Relaxed structures from a DFT study of interstitial Ti in InAs (F-43m)

They can include metastable forms and reference structures, such as a clean host or a free molecule. Learned potentials proposed many of the starting structures, and made any amorphous part.

A periodic cell (As27In27Ti, charge +1, atomic moments summing to 2.1 μB), relaxed in r2SCAN+rVV10 with forces of up to 0.12 eV/Å left:
55
Lattice="9.1235 0 -9.1235 0 9.1235 -9.1235 9.1235 9.1235 0" pbc="T T T"
As 10.686 10.661 -16.705
As 13.714 13.679 -16.733
As 16.722 16.724 -16.725
In 9.122 6.092 -15.202
In 9.125 12.155 -15.21
As 10.647 7.59 -13.686
As 7.614 10.644 -13.669
As 13.722 10.589 -13.721
As 16.748 13.66 -13.697
As 13.742 16.76 -13.691
As 10.697 13.657 -13.641
In 6.191 6.091 -12.185
In 9.118 9.095 -12.171
In 12.177 11.979 -12.164
Ti 12.168 15.214 -12.169
As 16.736 10.634 -10.666
As 13.656 13.647 -10.686
As 10.656 4.557 -10.644
As 7.625 7.595 -10.614
As 13.692 7.593 -10.649
As 4.579 10.649 -10.623
As 10.616 10.589 -10.619
As 7.589 13.66 -10.641
As 10.589 16.759 -10.648
In 9.105 0.07 -9.06
In 6.112 3.031 -9.125
In 12.177 3.056 -9.123
In 3.015 6.085 -9.079
In 9.145 6.064 -9.112
In 6.089 9.113 -9.117
In 12.177 9.099 -9.122
In 9.124 12.157 -9.126
As 7.612 4.555 -7.602
As 4.565 7.589 -7.617
As 10.646 7.6 -7.6
As 7.609 10.632 -7.606
As 13.658 10.671 -7.635
As 10.62 13.684 -7.607
In 6.108 0.084 -6.141
In 3.039 3.063 -6.094
In 6.066 6.058 -6.098
In 12.207 6.101 -6.148
In 3.043 9.092 -6.091
In 9.128 9.116 -6.085
In 6.094 12.158 -6.087
As 4.557 4.555 -4.562
As 7.583 7.593 -4.601
As 10.637 10.659 -4.592
In 6.073 3.034 -3.051
In 3.034 0.1 -3.038
In 0.021 3.039 -3.035
In 3.045 6.08 -3.041
In 9.02 6.091 -3.032
In 6.098 9.098 -3.038
In 6.09 6.089 -0.009

A periodic cell (As27In27Ti, charge +3, atomic moments summing to 0.8 μB), relaxed in r2SCAN+rVV10:
55
Lattice="9.1235 0 -9.1235 0 9.1235 -9.1235 9.1235 9.1235 0" pbc="T T T"
As 13.701 13.655 -16.754
As 10.68 10.644 -16.716
As 16.727 16.675 -16.73
In 12.149 9.097 -15.189
In 15.199 12.173 -15.199
As 10.648 7.588 -13.676
As 7.616 10.647 -13.651
As 13.709 10.606 -13.714
As 16.75 13.657 -13.702
As 13.656 16.666 -13.666
As 10.708 13.717 -13.623
In 6.256 6.101 -12.16
In 9.135 9.099 -12.175
In 12.164 11.975 -12.162
Ti 12.171 15.22 -12.162
As 10.649 4.559 -10.652
As 13.677 7.587 -10.653
As 16.716 10.642 -10.683
As 13.625 13.704 -10.709
As 10.665 16.666 -10.68
As 7.627 7.633 -10.6
As 10.614 10.605 -10.616
As 4.593 10.659 -10.613
As 7.581 13.653 -10.628
In 6.13 3.016 -9.076
In 12.152 3.05 -9.143
In 9.139 6.06 -9.14
In 6.103 9.148 -9.098
In 12.177 9.097 -9.139
In 9.129 12.17 -9.122
In 9.055 0.082 -9.049
In 3.049 6.102 -8.953
As 7.605 4.589 -7.601
As 4.603 7.633 -7.573
As 10.601 7.631 -7.632
As 13.649 10.642 -7.614
As 7.604 10.677 -7.596
As 10.631 13.659 -7.582
In 12.165 6.101 -6.26
In 6.162 0.082 -6.156
In 9.094 3.025 -6.118
In 3.054 3.052 -6.063
In 0.023 6.084 -6.062
In 6.065 6.057 -6.065
In 9.107 9.143 -6.096
As 4.553 4.559 -4.553
As 7.574 7.628 -4.604
As 10.619 10.657 -4.59
In 6.066 3.051 -3.053
In 3.049 0.159 -3.04
In 0.02 3.051 -3.031
In 3.039 6.077 -3.04
In 8.951 6.097 -3.044
In 6.066 9.097 -3.031
In 6.063 6.082 -0.024

A periodic cell (As64In64Ti, charge +3, atomic moments summing to 0.8 μB), relaxed in r2SCAN+rVV10:
129
Lattice="-12.1647 0 12.1647 0 12.1647 12.1647 -12.1647 12.1647 0" pbc="T T T"
In -3.048 3.035 0.01
In -6.038 6.055 0.048
In -0.074 0.066 0.069
In -9.123 9.134 0.186
In -3.042 0.003 3.039
In -6.07 3.035 3.034
In -0.014 3.035 3.044
In -3.044 6.052 3.039
In -9.107 6.063 3.071
In -12.165 9.121 3.072
In -6.068 9.106 3.077
In -9.129 12.164 3.074
As -4.568 4.552 4.567
As -7.605 7.599 4.572
As -10.641 10.636 4.572
As -13.683 13.67 4.564
In -6.015 0.066 6.005
In -0.057 6.051 6.023
In -3.038 3.035 6.069
In -9.116 3.069 6.074
In -12.158 6.085 6.089
In -6.085 6.079 6.083
In -15.175 9.121 6.081
In -9.123 9.118 6.094
In -3.08 9.107 6.067
In -12.163 12.154 6.085
In -6.094 12.158 6.091
In -9.139 15.172 6.075
As -7.606 4.567 7.604
As -10.643 7.601 7.604
As -4.573 7.599 7.603
As -13.676 10.636 7.606
As -7.605 10.639 7.603
As -16.724 13.68 7.626
As -10.643 13.667 7.604
As -13.681 16.724 7.613
In -9.127 0.168 9.12
In -12.172 3.069 9.129
In -6.078 3.068 9.114
In -15.177 6.064 9.139
In -9.125 6.09 9.122
In -3.072 6.066 9.107
In -18.062 9.132 9.124
In -12.154 9.118 9.124
In -6.096 9.118 9.12
In -0.184 9.134 9.117
In -9.125 12.147 9.122
In -15.174 12.164 9.118
In -3.076 12.165 9.127
In -12.172 15.173 9.11
In -6.074 15.172 9.137
In -9.126 18.062 9.12
As -10.643 4.568 10.64
As -13.676 7.599 10.642
As -7.605 7.6 10.642
As -10.644 10.639 10.642
As -4.573 10.635 10.638
As -7.606 13.667 10.641
As -16.685 10.669 10.685
As -19.741 13.713 10.671
As -13.686 13.685 10.651
As -16.727 16.723 10.651
As -10.67 16.68 10.672
As -13.719 19.733 10.662
In -9.127 9.118 12.15
In -9.133 3.069 12.168
In -12.164 6.078 12.161
In -6.091 6.084 12.155
In -15.171 9.106 12.178
In -3.074 9.122 12.163
In -18.234 12.177 12.179
In -12.157 12.158 12.153
In -6.087 12.153 12.159
In -15.204 15.207 12.164
In -9.109 15.171 12.172
In -12.168 18.236 12.167
As -13.681 4.553 13.678
As -16.716 7.614 13.696
As -10.644 7.599 13.672
As -7.608 10.635 13.672
As -19.727 10.669 13.728
As -13.685 10.658 13.681
As -22.785 13.681 13.689
As -16.72 13.695 13.691
As -10.655 13.685 13.682
As -4.565 13.669 13.68
As -19.76 16.723 13.684
As -13.687 16.726 13.684
As -7.613 16.721 13.682
As -10.663 19.73 13.721
As -16.728 19.752 13.682
As -13.687 22.773 13.686
In -9.14 6.066 15.173
In -12.18 9.108 15.166
In -6.083 9.122 15.171
In -15.207 12.165 15.204
In -9.119 12.165 15.169
In -18.247 15.206 15.208
In -12.166 15.207 15.201
In -15.206 18.243 15.205
As -13.7 7.618 16.711
As -16.73 10.658 16.728
As -10.686 10.672 16.682
As -19.76 13.685 16.727
As -13.695 13.697 16.716
As -7.629 13.683 16.718
As -22.798 16.723 16.728
As -16.727 16.727 16.724
As -10.655 16.724 16.726
As -19.749 19.733 16.69
As -13.685 19.753 16.726
As -16.725 22.773 16.723
In -9.129 9.135 18.06
In -12.182 12.179 18.229
In -15.211 15.207 18.245
In -18.245 18.236 18.242
As -13.727 10.671 19.725
As -10.675 13.715 19.735
As -19.74 16.679 19.74
As -16.691 19.73 19.747
As -16.729 13.685 19.757
As -13.686 16.723 19.757
As -22.759 19.794 19.815
As -19.794 22.751 19.802
Ti -21.295 21.306 21.28
As -13.691 13.682 22.782
As -16.732 16.724 22.799
As -19.818 19.803 22.758
As -22.773 22.751 22.781

A periodic cell (As64In64Ti, charge +2, atomic moments summing to 1.5 μB), relaxed in r2SCAN+rVV10:
129
Lattice="-12.1647 0 12.1647 0 12.1647 12.1647 -12.1647 12.1647 0" pbc="T T T"
In -0.049 0.082 0.047
In -6.044 6.056 0.036
In -9.156 9.134 0.146
In -6.074 3.041 3.031
In -3.042 6.064 3.04
In -0.009 3.041 3.051
In -9.117 6.06 3.069
In -12.173 9.124 3.06
In -6.077 9.105 3.069
In -9.129 12.155 3.063
As -4.564 4.555 4.564
As -7.606 7.592 4.572
As -10.643 10.63 4.569
As -13.683 13.673 4.564
In -6.027 0.084 6.026
In -0.036 6.057 6.039
In -3.03 3.042 6.074
In -9.125 3.054 6.084
In -12.164 6.084 6.085
In -6.085 6.072 6.085
In -15.187 9.124 6.075
In -9.125 9.113 6.091
In -3.07 9.105 6.077
In -6.089 12.15 6.088
In -12.164 12.152 6.082
In -9.132 15.165 6.069
As -7.607 4.559 7.606
As -10.643 7.594 7.603
As -4.572 7.593 7.606
As -13.677 10.631 7.604
As -7.604 10.632 7.603
As -16.71 13.695 7.626
As -10.643 13.664 7.603
As -13.677 16.725 7.615
In -9.123 0.089 9.121
In -12.167 3.055 9.125
In -6.085 3.053 9.123
In -15.179 6.062 9.13
In -9.124 6.082 9.124
In -3.07 6.06 9.116
In -18.109 9.138 9.086
In -12.156 9.113 9.123
In -6.093 9.114 9.124
In -9.124 12.144 9.123
In -15.185 12.153 9.119
In -3.064 12.155 9.128
In -12.176 15.167 9.114
In -6.07 15.165 9.131
In -9.124 18.058 9.12
In -0.147 9.131 9.153
As -10.642 4.56 10.641
As -13.676 7.593 10.64
As -7.604 7.594 10.643
As -10.644 10.633 10.643
As -4.57 10.631 10.642
As -7.604 13.664 10.642
As -16.702 10.649 10.667
As -19.755 13.691 10.661
As -13.69 13.671 10.652
As -16.732 16.715 10.656
As -10.674 16.671 10.674
As -13.723 19.728 10.669
In -9.126 3.055 12.165
In -12.163 6.073 12.162
In -6.086 6.084 12.162
In -15.179 9.106 12.169
In -9.124 9.114 12.155
In -3.062 9.125 12.173
In -12.16 12.15 12.158
In -18.243 12.161 12.169
In -6.083 12.152 12.164
In -15.208 15.195 12.166
In -9.115 15.165 12.175
In -3.053 15.207 12.172
In -12.174 18.228 12.173
As -13.683 4.554 13.682
As -16.719 7.613 13.692
As -10.641 7.593 13.675
As -13.684 10.644 13.683
As -7.605 10.631 13.677
As -19.743 10.65 13.713
As -22.787 13.695 13.701
As -16.725 13.675 13.686
As -10.654 13.671 13.689
As -4.564 13.673 13.682
As -19.756 16.717 13.681
As -13.69 16.711 13.689
As -7.617 16.723 13.678
As -10.669 19.727 13.721
As -16.724 19.756 13.688
As -13.679 22.796 13.678
In -9.131 6.062 15.178
In -12.17 9.106 15.178
In -6.077 9.123 15.187
In -15.206 12.155 15.205
In -9.121 12.153 15.184
In -18.246 15.195 15.203
In -12.168 15.195 15.207
In -15.207 18.236 15.205
In -15.205 24.326 15.205
As -13.695 7.614 16.717
As -16.728 10.644 16.727
As -10.668 10.648 16.702
As -19.758 13.671 16.721
As -13.688 13.675 16.724
As -7.628 13.695 16.709
As -22.794 16.721 16.73
As -16.722 16.711 16.721
As -10.658 16.715 16.731
As -19.745 19.729 16.693
As -13.689 19.756 16.723
As -16.73 22.793 16.728
In -9.085 9.141 18.11
In -12.171 12.161 18.242
In -15.204 15.195 18.245
In -18.239 18.229 18.238
As -13.714 10.65 19.743
As -19.736 16.67 19.735
As -16.693 19.729 19.743
As -19.745 22.808 19.746
As -16.722 13.671 19.757
As -10.662 13.692 19.753
As -13.682 16.716 19.755
As -22.782 19.764 19.8
Ti -21.286 21.26 21.285
As -13.704 13.695 22.786
As -16.732 16.722 22.793
As -19.801 19.765 22.78
As -22.83 22.788 22.829

A periodic cell (As64In64Ti, charge +3, atomic moments summing to 0.8 μB), relaxed in r2SCAN+rVV10 with forces of up to 0.11 eV/Å left:
129
Lattice="-12.1647 0 12.1647 0 12.1647 12.1647 -12.1647 12.1647 0" pbc="T T T"
In -0.069 0.067 0.038
In -3.047 3.037 0.013
In -6.046 6.037 0.016
In -9.134 9.124 0.177
In -3.038 0 3.04
In -6.068 3.038 3.034
In -0.013 3.031 3.039
In -3.046 6.064 3.035
In -9.112 6.065 3.076
In -12.17 9.127 3.073
In -6.072 9.11 3.074
In -9.133 12.164 3.073
As -4.564 4.558 4.565
As -7.604 7.6 4.574
As -10.64 10.633 4.575
As -13.681 13.672 4.566
In -6.01 0.08 6.009
In -0.095 5.986 5.998
In -3.041 3.033 6.067
In -9.116 3.071 6.079
In -12.157 6.086 6.089
In -6.083 6.078 6.082
In -15.171 9.124 6.078
In -9.122 9.116 6.096
In -3.077 9.118 6.083
In -12.162 12.154 6.084
In -6.091 12.157 6.088
In -9.127 15.167 6.081
As -7.605 4.569 7.605
As -10.643 7.598 7.604
As -4.576 7.602 7.605
As -13.671 10.633 7.606
As -7.604 10.64 7.602
As -16.719 13.687 7.632
As -10.641 13.666 7.605
As -13.696 16.711 7.638
In -9.131 0.182 9.113
In -12.175 3.075 9.134
In -6.081 3.07 9.117
In -15.169 6.064 9.135
In -9.126 6.088 9.123
In -3.077 6.079 9.121
In -18.066 9.126 9.105
In -12.151 9.115 9.126
In -6.098 9.119 9.122
In -0.184 9.124 9.115
In -9.122 12.146 9.124
In -15.17 12.161 9.118
In -3.082 12.171 9.134
In -12.163 15.166 9.121
In -6.068 15.166 9.137
In -9.132 18.059 9.108
As -10.643 4.568 10.642
As -13.674 7.6 10.642
As -7.606 7.598 10.64
As -10.644 10.64 10.642
As -4.576 10.635 10.641
As -7.605 13.668 10.642
As -16.689 10.666 10.674
As -19.743 13.718 10.673
As -13.685 13.681 10.655
As -16.728 16.722 10.656
As -10.67 16.686 10.681
As -13.72 19.74 10.678
In -9.125 9.118 12.147
In -9.136 3.068 12.172
In -12.167 6.077 12.163
In -6.092 6.085 12.156
In -15.175 9.108 12.176
In -3.074 9.132 12.174
In -18.238 12.17 12.178
In -12.158 12.157 12.157
In -6.083 12.158 12.162
In -15.207 15.202 12.166
In -9.108 15.169 12.178
In -12.176 18.234 12.182
As -13.682 4.557 13.683
As -16.732 7.612 13.679
As -10.642 7.601 13.669
As -7.605 10.635 13.668
As -19.739 10.667 13.726
As -13.684 10.654 13.684
As -22.791 13.679 13.684
As -16.722 13.686 13.688
As -10.655 13.681 13.685
As -4.564 13.671 13.683
As -19.757 16.722 13.684
As -13.691 16.716 13.69
As -7.615 16.724 13.683
As -10.671 19.73 13.729
As -16.727 19.751 13.685
As -13.681 22.786 13.682
In -9.13 6.077 15.171
In -12.165 9.117 15.169
In -6.078 9.128 15.172
In -15.206 12.163 15.206
In -9.114 12.165 15.168
In -18.246 15.201 15.205
In -12.165 15.203 15.207
In -15.205 18.241 15.206
As -13.694 7.631 16.718
As -16.726 10.654 16.728
As -10.67 10.673 16.691
As -19.758 13.681 16.724
As -13.691 13.688 16.72
As -7.63 13.69 16.717
As -22.78 16.715 16.72
As -16.719 16.714 16.718
As -10.656 16.721 16.729
As -19.739 19.739 16.695
As -13.684 19.751 16.725
As -16.724 22.779 16.725
In -9.129 9.123 18.079
In -12.177 12.177 18.234
In -15.205 15.202 18.247
In -18.23 18.231 18.232
As -13.726 10.681 19.741
As -10.681 13.726 19.737
As -19.727 16.682 19.737
As -16.682 19.726 19.737
As -16.728 13.681 19.752
As -13.682 16.723 19.752
As -22.792 19.786 19.802
As -19.798 22.782 19.816
Ti -21.329 21.299 21.237
As -13.702 13.697 22.78
As -16.719 16.714 22.788
As -19.824 19.824 22.754
As -22.762 22.766 22.779

A periodic cell (As27In27Ti, charge +4), relaxed in HSE06:
55
Lattice="9.1235 0 -9.1235 0 9.1235 -9.1235 9.1235 9.1235 0" pbc="T T T"
As 13.705 13.655 -16.751
As 10.697 10.636 -16.718
As 16.725 16.659 -16.73
In 12.154 9.091 -15.173
In 15.201 12.172 -15.2
As 10.652 7.581 -13.675
As 13.711 10.614 -13.713
As 16.748 13.658 -13.708
As 7.612 10.637 -13.628
As 10.713 13.742 -13.618
As 13.618 16.648 -13.621
In 6.285 6.101 -12.156
In 9.154 9.089 -12.171
In 12.165 11.969 -12.16
Ti 12.165 15.2 -12.167
As 10.649 4.557 -10.653
As 13.674 7.58 -10.657
As 16.716 10.635 -10.705
As 13.617 13.743 -10.716
As 10.713 16.65 -10.715
As 7.634 7.642 -10.594
As 10.614 10.612 -10.614
As 4.601 10.668 -10.603
As 7.583 13.655 -10.622
In 12.174 9.088 -9.155
In 12.154 3.061 -9.146
In 9.148 6.061 -9.149
In 6.108 9.153 -9.095
In 9.127 12.169 -9.121
In 9.033 0.092 -9.035
In 6.159 2.965 -9.048
In 3.055 6.103 -8.923
As 7.603 4.605 -7.602
As 4.611 7.643 -7.566
As 10.597 7.638 -7.636
As 13.629 10.635 -7.614
As 7.605 10.681 -7.595
As 10.626 13.66 -7.584
In 12.16 6.101 -6.284
In 6.177 0.093 -6.175
In 9.054 2.968 -6.153
In 3.049 3.064 -6.062
In 0.029 6.081 -6.057
In 6.057 6.061 -6.053
In 9.105 9.146 -6.101
As 4.553 4.558 -4.552
As 7.573 7.636 -4.607
As 10.61 10.667 -4.601
In 3.048 0.206 -3.042
In 0.023 3.061 -3.037
In 6.062 3.063 -3.046
In 3.039 6.069 -3.04
In 8.929 6.097 -3.046
In 6.051 9.088 -3.036
In 6.055 6.079 -0.03

A periodic cell (As27In27Ti, charge +3, net moment 1 μB), relaxed in HSE06:
55
Lattice="9.1235 0 -9.1235 0 9.1235 -9.1235 9.1235 9.1235 0" pbc="T T T"
As 13.701 13.656 -16.753
As 10.68 10.646 -16.716
As 16.726 16.679 -16.729
In 12.15 9.098 -15.186
In 15.202 12.169 -15.201
As 10.65 7.587 -13.676
As 7.615 10.647 -13.651
As 13.707 10.611 -13.71
As 16.75 13.658 -13.703
As 13.657 16.668 -13.666
As 10.695 13.713 -13.636
In 6.252 6.098 -12.163
In 9.139 9.1 -12.176
In 15.187 9.098 -12.155
In 12.164 11.99 -12.162
Ti 12.173 15.225 -12.159
As 10.649 4.56 -10.652
As 13.677 7.587 -10.653
As 16.716 10.643 -10.681
As 13.635 13.702 -10.697
As 10.665 16.668 -10.677
As 7.628 7.632 -10.605
As 10.617 10.61 -10.62
As 4.59 10.66 -10.616
As 7.58 13.654 -10.628
In 6.133 3.01 -9.073
In 12.152 3.051 -9.144
In 9.14 6.062 -9.142
In 6.099 9.143 -9.104
In 12.177 9.099 -9.143
In 9.128 12.169 -9.123
In 9.053 0.083 -9.047
In 3.045 6.099 -8.955
As 7.605 4.591 -7.601
As 4.599 7.631 -7.574
As 10.606 7.629 -7.633
As 13.65 10.643 -7.614
As 7.606 10.669 -7.598
As 10.63 13.658 -7.579
In 12.167 6.099 -6.255
In 6.162 0.084 -6.156
In 9.089 3.018 -6.121
In 3.054 3.052 -6.063
In 0.022 6.084 -6.062
In 6.064 6.061 -6.064
In 9.112 9.139 -6.093
As 4.554 4.56 -4.554
As 7.576 7.628 -4.599
As 10.62 10.659 -4.588
In 6.065 3.051 -3.053
In 3.047 0.155 -3.04
In 0.019 3.052 -3.031
In 3.041 6.075 -3.041
In 8.956 6.096 -3.041
In 6.062 6.082 -0.023

A periodic cell (As27In27Ti, charge +1, net moment 1 μB), relaxed in HSE06 with forces of up to 0.11 eV/Å left:
55
Lattice="9.1235 0 -9.1235 0 9.1235 -9.1235 9.1235 9.1235 0" pbc="T T T"
As 13.709 13.661 -16.753
As 10.675 10.659 -16.716
As 16.731 16.736 -16.73
As 10.647 7.593 -13.689
As 13.721 10.586 -13.721
As 7.63 10.668 -13.671
As 16.758 13.66 -13.71
As 13.704 16.72 -13.706
As 10.726 13.691 -13.607
In 6.196 6.092 -12.21
In 9.114 9.102 -12.183
In 12.175 11.954 -12.17
Ti 12.165 15.152 -12.175
As 10.655 4.56 -10.65
As 16.709 10.668 -10.66
As 13.624 13.676 -10.728
As 7.613 7.597 -10.633
As 13.692 7.596 -10.645
As 4.577 10.634 -10.637
As 10.621 10.591 -10.622
As 7.579 13.656 -10.626
As 10.619 16.717 -10.643
In 9.095 0.086 -9.088
In 6.094 3.071 -9.104
In 9.134 6.068 -9.129
In 15.214 6.096 -9.121
In 6.091 9.116 -9.121
In 12.186 9.105 -9.114
In 9.128 12.162 -9.125
In 2.999 6.096 -9.033
As 7.614 4.577 -7.598
As 4.581 7.59 -7.606
As 10.635 7.601 -7.613
As 7.61 10.635 -7.605
As 13.67 10.663 -7.617
As 10.631 13.66 -7.585
In 12.212 6.098 -6.195
In 6.129 0.086 -6.118
In 3.047 3.039 -6.068
In 9.138 3.064 -6.093
In 0.003 6.096 -6.091
In 6.078 6.062 -6.079
In 3.035 9.094 -6.101
In 9.126 9.114 -6.083
In 6.09 12.164 -6.087
As 4.558 4.557 -4.556
As 7.598 7.596 -4.579
As 10.631 10.642 -4.574
In 3.041 0.071 -3.045
In 0.016 3.041 -3.033
In 6.073 3.033 -3.049
In 3.046 6.085 -3.041
In 9.012 6.083 -3.008
In 6.103 9.103 -3.027
In 3.046 3.037 -0.017

A periodic cell (As27In27Ti, charge +1, net moment 3 μB), relaxed in HSE06 with forces of up to 0.14 eV/Å left:
55
Lattice="9.1235 0 -9.1235 0 9.1235 -9.1235 9.1235 9.1235 0" pbc="T T T"
As 10.673 10.652 -16.719
As 13.714 13.664 -16.748
As 16.732 16.726 -16.73
As 10.649 7.593 -13.689
As 13.707 10.605 -13.707
As 7.623 10.654 -13.667
As 10.662 13.679 -13.674
As 16.752 13.664 -13.716
As 13.704 16.745 -13.7
In 6.177 6.072 -12.2
In 9.128 9.103 -12.174
In 12.175 12.029 -12.167
Ti 12.165 15.13 -12.173
As 10.654 4.558 -10.65
As 16.716 10.657 -10.665
As 13.684 13.675 -10.662
As 7.609 7.599 -10.642
As 13.69 7.595 -10.646
As 4.582 10.643 -10.634
As 10.634 10.609 -10.633
As 7.585 13.661 -10.621
As 10.629 16.741 -10.639
In 9.098 0.064 -9.095
In 6.106 3.045 -9.1
In 9.139 6.077 -9.136
In 15.212 6.093 -9.124
In 6.09 9.116 -9.123
In 12.178 9.107 -9.123
In 9.132 12.158 -9.128
In 3.01 6.074 -9.046
As 7.612 4.582 -7.602
As 4.572 7.593 -7.608
As 10.642 7.601 -7.609
As 7.608 10.635 -7.606
As 13.669 10.654 -7.613
As 10.625 13.663 -7.589
In 12.203 6.081 -6.173
In 6.123 0.063 -6.114
In 3.044 3.044 -6.074
In 9.119 3.042 -6.102
In 0.006 6.092 -6.088
In 6.075 6.072 -6.074
In 3.043 9.099 -6.089
In 9.127 9.117 -6.084
In 6.087 12.158 -6.083
As 4.559 4.557 -4.558
As 7.602 7.598 -4.572
As 10.629 10.651 -4.578
In 3.042 0.084 -3.047
In 0.011 3.046 -3.04
In 6.078 3.041 -3.045
In 3.046 6.083 -3.042
In 9.036 6.07 -3.016
In 6.091 9.106 -3.035
In 3.05 3.043 -0.013

A periodic cell (As27In27Ti), relaxed in HSE06:
55
Lattice="9.1235 0 -9.1235 0 9.1235 -9.1235 9.1235 9.1235 0" pbc="T T T"
As 16.802 16.778 -16.793
As 10.715 10.674 -16.726
As 13.739 13.705 -16.738
In 9.115 6.113 -15.215
In 9.221 12.23 -15.212
In 12.311 15.23 -15.175
As 13.752 16.975 -13.828
As 10.66 7.597 -13.701
As 13.72 10.583 -13.696
As 7.702 10.714 -13.68
As 16.748 13.687 -13.745
As 10.742 13.621 -13.491
In 15.074 15.128 -12.379
In 9.05 9.019 -12.183
In 6.106 12.169 -12.177
Ti 12.311 14.999 -12.215
In 12.109 11.829 -12.077
In 9.065 15.182 -12.106
As 10.659 4.563 -10.658
As 7.498 7.466 -10.749
As 13.705 7.593 -10.654
As 16.745 10.662 -10.693
As 10.729 16.712 -10.718
As 10.547 10.45 -10.565
As 4.598 10.663 -10.632
As 13.445 13.548 -10.578
As 7.602 13.66 -10.604
In 6.127 3.085 -9.166
In 9.119 6.107 -9.172
In 6.095 9.049 -9.187
In 12.193 9.049 -9.065
In 9.107 12.107 -9.11
In 6.115 15.234 -9.121
In 12.072 15.162 -8.999
As 13.703 10.689 -7.67
As 7.649 4.563 -7.619
As 10.672 7.515 -7.57
As 4.571 7.565 -7.625
As 7.573 10.571 -7.614
As 10.573 13.639 -7.558
In 6.236 0.176 -6.194
In 3.065 3.036 -6.097
In 6.102 6.057 -6.101
In 3.068 9.097 -6.103
In 9.149 9.082 -6.108
In 6.091 12.153 -6.091
As 4.576 4.554 -4.572
As 7.633 7.563 -4.574
As 10.61 10.671 -4.608
In 3.106 0.143 -3.132
In 0.008 3.08 -3.076
In 3.054 6.079 -3.053
In 6.122 9.086 -3.049
In 0.084 0.086 -0.051
In 3.087 3.08 -0.008

A periodic cell (As27In27Ti, charge -2), relaxed in HSE06:
55
Lattice="9.1235 0 -9.1235 0 9.1235 -9.1235 9.1235 9.1235 0" pbc="T T T"
As 16.897 16.687 -16.993
As 10.747 10.709 -16.747
As 13.675 13.852 -16.626
In 9.295 12.272 -15.172
In 18.174 15.186 -15.219
In 12.691 15.666 -14.758
As 7.693 10.684 -13.867
As 10.611 7.563 -13.72
As 13.649 10.653 -13.702
As 16.673 13.686 -13.695
As 10.741 13.805 -13.564
As 5.58 8.591 -13.378
In 14.947 15.259 -12.427
In 12.25 17.968 -12.42
In 5.995 11.897 -12.257
In 8.901 8.975 -12.246
In 11.978 11.966 -12.119
In 8.943 15.034 -12.06
Ti 12.129 15.169 -12.028
As 7.536 7.383 -10.661
As 13.698 7.594 -10.697
As 10.47 10.439 -10.671
As 4.421 10.52 -10.679
As 16.758 10.693 -10.737
As 7.437 13.462 -10.67
As 10.694 4.57 -10.6
As 13.409 13.573 -10.579
As 10.555 16.498 -10.536
In 6.202 3.209 -9.23
In 6.013 8.996 -9.243
In 12.143 9.093 -9.152
In 9.248 6.199 -9.065
In 9.021 12.017 -9.132
In 3.205 12.225 -9.097
In 11.982 15.013 -8.881
As 13.707 10.779 -7.836
As 7.705 4.611 -7.6
As 4.515 7.504 -7.608
As 7.5 10.489 -7.609
As 10.851 7.559 -7.463
As 10.488 13.468 -7.481
In 15.398 9.255 -6.584
In 6.067 12.177 -6.15
In 6.103 6.047 -6.081
In 3.035 9.085 -6.102
In 9.184 9.092 -6.113
In 12.201 12.058 -6.07
As 4.575 4.498 -4.576
As 7.637 7.561 -4.552
As 10.671 10.586 -4.532
In 0.067 3.114 -3.086
In 3.038 6.049 -3.074
In 6.089 9.127 -3.094
In 0.136 0.144 -0.103
In 6.074 6.016 -0.061

A periodic cell (As27In27Ti, charge -4), relaxed in HSE06:
55
Lattice="9.1235 0 -9.1235 0 9.1235 -9.1235 9.1235 9.1235 0" pbc="T T T"
As 16.854 16.748 -16.958
As 10.688 10.719 -16.683
As 13.823 13.724 -16.688
In 18.13 15.253 -15.14
In 12.931 15.569 -14.873
In 9.441 12.296 -14.784
As 10.621 7.613 -13.679
As 7.578 10.492 -13.706
As 13.561 10.778 -13.714
As 16.654 13.684 -13.636
As 5.72 8.571 -13.434
In 11.385 12.188 -12.689
In 12.405 18.025 -12.376
In 15.102 9.272 -12.245
In 5.996 11.937 -12.174
In 14.874 15.187 -12.23
Ti 12.03 15.289 -12.222
In 8.969 8.937 -12.028
In 8.853 15.134 -11.91
As 13.037 13.337 -10.841
As 13.689 7.636 -10.714
As 10.487 10.573 -10.671
As 16.674 10.76 -10.688
As 10.7 4.537 -10.589
As 4.514 10.481 -10.572
As 7.466 13.421 -10.557
As 7.559 7.265 -10.542
As 10.573 16.597 -10.52
In 6.108 3.567 -9.38
In 9.216 0.213 -9.22
In 12.094 9.138 -9.208
In 6.093 8.931 -9.108
In 3.161 12.164 -9.069
In 9.04 11.936 -8.998
In 12.014 14.973 -9.006
In 9.253 6.049 -8.889
As 13.649 10.925 -7.968
As 4.525 7.397 -7.586
As 10.977 7.499 -7.487
As 7.649 10.333 -7.454
As 10.462 13.564 -7.465
As 7.761 4.379 -7.441
In 15.245 9.357 -6.704
In 6.173 5.971 -6.056
In 3.096 9.099 -6.126
In 6.165 12.055 -6.113
In 12.163 12.073 -6.1
In 9.329 8.817 -5.921
As 10.359 5.76 -4.881
As 4.561 4.468 -4.55
As 10.725 10.557 -4.498
As 7.502 7.597 -4.44
In 0.055 3.061 -3.067
In 3.034 6.051 -3.061
In 6.089 6.065 -0.091
